compound	symmetry	system	theory	mean atomic volume [Å³/atom]	experiment
SnGeSeTe	Pmmm	at 1 GPa	PET-MAD-S 1.6 (machine-learned potential)	27	-
Zr2TiWSi4	Pm	+1.5% biaxial strain in the (001) plane	DFT (PBEsol)	16	-
TaPt3	Pm-3m	-1% biaxial strain in the (110) plane	r2SCAN meta-GGA	16	unstrained TaPt3 (Pmmn): volume = 15.39 Å³/atom (diffraction)
Mo4IrRhCo2	P4/mmm	-	DFT (PBEsol)	13	-
Rb2TaBr6	Fm-3m	-	DFT (PBEsol)	32	-
HfCuGeSi	P4/nmm	-	MACE-MPA-0 (machine-learned potential)	16	-
Be3PbS4	P-43m	-	DFT (PBEsol)	19	-
KNaMnCl6	C2	spins parallel	r2SCAN meta-GGA	28	-